Relaxed structures from a DFT study of 2H-WS2 (P63/mmc) with Hf on 4.17% of the W sites (7.7×10²⁰ cm⁻³); bulk layered crystal, periodic array of neutral dopants, at the undoped r2SCAN+rVV10 lattice

They can include metastable forms, forms that only their symmetry keeps from distorting, and reference structures, such as a clean host or a free molecule. Many lattices were held, and may come from another functional.

A doped cell (1 Hf, 48 S and 23 W atoms), relaxed in r2SCAN+rVV10 on the undoped crystal's lattice:
72
Lattice="0 -10.9829 0 -9.5115 -5.4914 0 0 0 -12.4942" pbc="T T T"
S -7.921 -15.528 -10.941
S -9.506 -12.796 -10.93
S -6.305 -12.836 -10.941
S -7.838 -10.12 -10.949
S -4.72 -10.091 -10.941
S -1.58 -10.037 -10.94
S -6.355 -7.338 -10.93
S -3.196 -7.344 -10.941
S -9.506 -7.231 -10.949
S -4.781 -4.599 -10.941
S -1.663 -4.629 -10.949
S -3.146 -1.846 -10.93
W -9.506 -14.618 -9.373
W -7.879 -11.929 -9.373
W -4.724 -11.918 -9.373
W -1.582 -11.853 -9.373
Hf -9.506 -9.157 -9.373
W -6.292 -9.18 -9.373
W -3.165 -9.157 -9.373
W -7.919 -6.361 -9.373
W -4.777 -6.427 -9.373
W -1.622 -6.438 -9.373
W -6.336 -3.666 -9.373
W -3.209 -3.689 -9.373
S -7.921 -15.528 -7.805
S -9.506 -12.796 -7.816
S -6.305 -12.836 -7.805
S -7.838 -10.12 -7.797
S -4.72 -10.091 -7.805
S -1.58 -10.037 -7.805
S -6.355 -7.338 -7.816
S -3.196 -7.344 -7.805
S -9.506 -7.231 -7.797
S -4.781 -4.599 -7.805
S -1.663 -4.629 -7.797
S -3.146 -1.846 -7.816
S -7.926 -11.897 -4.692
S -4.755 -11.898 -4.691
S -6.341 -9.153 -4.692
S -3.171 -9.152 -4.691
S 0 -9.152 -4.691
S -7.927 -6.406 -4.692
S -4.756 -6.407 -4.691
S -1.586 -6.406 -4.692
S -6.341 -3.661 -4.691
S -3.17 -3.661 -4.692
S 0 -3.661 -4.692
S -1.585 -0.915 -4.692
W -6.341 -12.813 -3.126
W -7.926 -10.067 -3.126
W -4.756 -10.068 -3.126
W -1.585 -10.067 -3.126
W -6.342 -7.322 -3.126
W -3.171 -7.321 -3.126
W 0 -7.321 -3.126
W -7.927 -4.576 -3.126
W -4.756 -4.576 -3.126
W -1.585 -4.576 -3.126
W -3.17 -1.831 -3.126
W 0 -1.83 -3.126
S -7.926 -11.897 -1.56
S -4.755 -11.898 -1.56
S -6.341 -9.153 -1.56
S -3.171 -9.152 -1.561
S 0 -9.152 -1.56
S -7.927 -6.406 -1.56
S -4.756 -6.407 -1.56
S -1.586 -6.406 -1.56
S -6.341 -3.661 -1.561
S -3.17 -3.661 -1.56
S 0 -3.661 -1.559
S -1.585 -0.915 -1.56
